DFT results

TiReS2Se2 [P-6m2], (0001) in-plane biaxial strain of -1.5%
functional: PBE+D3(BJ)
N(E) within ~0.2 eV of E_F: 0.783 states/eV per atom
spin polarization near the Fermi level: 28.74 %
strain energy per atom: 4.197 meV/atom
average in-plane stress (σ_xx + σ_yy)/2 (tensile > 0): -1.872 GPa

MnPS3 [C2/m]
functional: rev-vdW-DF2
largest local magnetic moment (spin contribution): 4.156 μB
experiment: ordered moment 4.43 μB (monoclinic layered, antiferromagnetic, for Mn, neutron powder diffraction)

ordered SnS0.5Te0.5 [P4/mmm], fixed Ge2STe cell
functional: revTPSS
calculated bandgap: 0.00 eV

GaB5N5As [P3m1], fixed GaB5N5P cell
functional: LAK
N(E) within ~0.4 eV of E_F: 0.275 states/eV per atom

c-BN
functional: PBE+D3(BJ)
average high-frequency dielectric constant: 4.593
experiment: electronic permittivity 4.5 (zincblende)

ordered Mg0.25Zn0.75S0.25Se0.75 [Pm], (001) in-plane biaxial strain of +2%
functional: DFT-r2SCAN
V/N: 23.0 Å^3/atom

ordered In0.5Al0.5P0.75As0.25 [R3m]
functional: DFT-PBEsol
formation enthalpy: -0.34 eV/atom

rubidium potassium chloride RbK5Cl6 [C2/m]
functional: DFT-PBEsol
lattice parameter a: 7.717 Å
lattice parameter b: 13.36 Å
c: 7.714 Å
volumetric mass density: 2.186 g/cm3
mean NN distance: 3.110 Å
lattice parameter β (conventional cell): 109.5 deg

Co-Fe compound CoFe [P-6m2], (0001) in-plane biaxial strain of -1%
functional: DFT-r2SCAN
V/N: 11.3 Å^3/atom
experiment: unstrained CoFe (Pm-3m): volume 11.66 Å³/atom (diffraction)

ordered Nb0.5Ta0.5C [P4/mmm]
functional: DFT-r2SCAN
remark: without LO-TO splitting
maximum zone-center phonon frequency (no LO-TO splitting): 608 cm⁻¹

WMoS4 [Cm]
functional: PBE+D3(BJ)
V/N: 17.3 Å^3/atom

Cr-Al compound CrAl5 [P6322], +1.5% biaxial strain in (0001), no Poisson relaxation
functional: DFT-PBE
N(E) within ~0.4 eV of E_F: 0.335 states/eV per atom
strain energy per atom: 5.245 meV/atom
average in-plane stress (σ_xx + σ_yy)/2 (tensile > 0): 3.715 GPa

GaAl2SbAs2 [I-4m2], external pressure of 4 GPa
functional: r²SCAN+D3(BJ)
conduction-band effective mass: 0.35 m_e

indium gallium selenide In2GaSe3, nanosheet, +1% uniaxial strain along the shortest lattice vector, other dimensions fixed
functional: WC
hole effective mass m_h* harmonically averaged over directions: 2.854 m_e

CO2 [P6222]
functional: DFT-PBEsol
remark: doubtful
hole effective mass m_h* harmonically averaged over directions: 1.743 m_e

Bi3SbSe3Te3, nanosheet
functional: DFT-PBEsol
calculated lowest direct bandgap: 0.811 eV